* GaAl2PAs2 (P3m1), ε_[0001] = +0.5%, uniaxial: PBEsol atomic volume 22 A^3/atom
* ordered Sn0.5Si0.5O2 (P-42_1m): LAK atomic volume 10 A^3/atom
* ordered Mg0.75Zn0.25Te (Cmmm), ε_[001] = +1.5%, uniaxial: PET-OMAD-S (machine-learned potential) atomic volume 25 A^3/atom
* 2H-WSSe: GFN1-xTB (tight binding) atomic volume 18 A^3/atom
* ordered Cd0.5Hg0.5S0.5Te0.5 (P3m1), ε_[0001] = +1%, uniaxial: SevenNet-0+D3(BJ) (machine-learned potential) atomic volume 30 A^3/atom
* bcc Na, under an applied pressure of 2 GPa: r2SCAN+D3(BJ) atomic volume 30 A^3/atom; vs experiment: Na (Im-3m) at ambient pressure: volume = 37.98 Å³/atom (78 K, diffraction)
* HfTaSi8C10 (Cm): GFN1-xTB (tight binding) atomic volume 12 A^3/atom
* ordered Mg0.75Zn0.25Ge0.5Si0.5N2 (P1): PBEsol atomic volume 11 A^3/atom
* Ag2PdPbO4 (I-4m2), under an applied pressure of 1.5 GPa: PBEsol atomic volume 13 A^3/atom
* ordered In0.2Ga0.2Al0.6P (Imm2), -1.2% (010) biaxial strain: GFN1-xTB (tight binding) atomic volume 22 A^3/atom
* 413 MAX phase Ti4AlN3, -2% (0001) biaxial strain: GFN1-xTB (tight binding) atomic volume 10 A^3/atom; vs experiment: unstrained Ti4AlN3 (P63/mmc): volume = 11.33 Å³/atom (diffraction)
* paraelectric LiNbO3: PBEsol atomic volume 11 A^3/atom; vs experiment: volume = 10.29 Å³/atom (diffraction)
* PbZr3O4F6 (Fm-3m), under an applied pressure of 8 GPa: PET-OMAD-S (machine-learned potential) atomic volume 11 A^3/atom
* ordered InSe0.25S0.75 (Pm): PBE (remark: doubtful: it relaxed to a cell whose proportions differ from the given one's by over 8%) atomic volume 27 A^3/atom
* ordered CsSn0.5Ge0.5Br3 (P4/m): SevenNet-l3i5 (machine-learned potential) atomic volume 38 A^3/atom
* TaNbCo3Cu3 (P-6m2), +2.4% biaxial strain in the (11-20) plane: MACE-MPA-0 (machine-learned potential) atomic volume 13 A^3/atom